First-principles data

With DD-RSH-CAM with spin-orbit coupling, we obtain for cubic In2SiCl6 [Fm-3m] a calculated bandgap difference (lowest direct − fundamental, DD-RSH-CAM) of 0.81 eV.
With DFT-PBE, we obtain for tetragonal MgPt2Cu [P4/mmm] an E_f of -0.54 eV per atom.
With r2SCAN+U, we obtain for tetragonal SrCoO2 [I-42d] a maximum local moment m_max of 2.47 μ_B, a saturation magnetic polarisation Js of 0.00 T and an energy of the lowest non-ferromagnetic order relative to the ferromagnetic state of -12.5 meV per magnetic atom.
With DFT (r2SCAN), we obtain for CdI2-type VBr2 a magnetic moment per atom of 0.00 Bohr magnetons per atom.
With DFT-PBE, we obtain for trigonal CsBe2F5 [P321] an E_f of -3.20 eV per atom.
With DFT (r2SCAN), we obtain for tetragonal MgMn2Ir4Zn [P4/mmm] a maximum local moment m_max of 3.56 μ_B, a saturation magnetic polarisation Js of 0.00 T, an absolute value of the spin polarization at EF of 0.0 % and an energy of the lowest non-ferromagnetic order relative to the ferromagnetic state of -151 meV per magnetic atom.
Measurements on Sr2FeMoO6 (I4/mmm) find a band gap of 0 eV (a metal, no gap). With r2SCAN+U, we obtain for tetragonal Sr2FeMoO6 [I4/mmm] a calculated bandgap energy of 0.00 eV.
With DFT-PBE, we obtain for LuRuB4 [P-62m] a calculated bandgap energy of 0.00 eV.
Calculations on orthorhombic Ca2NiO2(PO4) [Cmc2_1] with r2SCAN+U yield a maximum local moment m_max of 1.00 μ_B, a saturation magnetic polarisation Js of 0.00 T and an energy of the lowest non-ferromagnetic order relative to the ferromagnetic state of -1 meV per magnetic atom.
With r2SCAN+U, we obtain for orthorhombic Li2Fe3O4(AsO4) [Imm2] a mass density of 4.52 g/cc and a decomposition energy ΔEd (compound minus competing phases) of 82 meV atom⁻¹.
With DFT (r2SCAN), we obtain for cubic Rb2GeH6 [Fm-3m] a mass density of 3.01 g/cc, a decomposition energy ΔEd (compound minus competing phases) of 72 meV atom⁻¹ and a cohesive energy per atom of 2.25 eV per atom.
Calculations on MnHf(BO3)2 [R-3] (double counting: following, kelvin: 600) with PBEsol+DMFT at 600 K yield a share of the density of states projected onto magnetic ions at the poorer gap edge in dynamical mean-field theory (0 if there is no gap or a wide band sets it) of 1 % and an average long-lived magnetic moment of the Mn atoms from DMFT of 4.9 μ_B.
With DFT-PBEsol, we obtain for trigonal La2CBr2 [P-3m1] (compare: mixture) a band gap calculated with the PBEsol functional of 0.28 eV.
Calculations on monoclinic CuMnF4 [P2_1/c] with DFT (r2SCAN) yield a mass density of 4.72 g/cc, a decomposition energy ΔEd (compound minus competing phases) of 18 meV atom⁻¹ and a cohesive energy per atom of 4.14 eV per atom.
Calculations on LaSCl [P21/c] with DFT-PBE yield an E_f of -2.35 eV per atom.
With DFT (r2SCAN), we obtain for tetragonal Rb2LiCuS2 [P-4m2] a mass density of 3.74 g/cc, a decomposition energy ΔEd (compound minus competing phases) of 74 meV atom⁻¹ and a cohesive energy per atom of 3.20 eV per atom.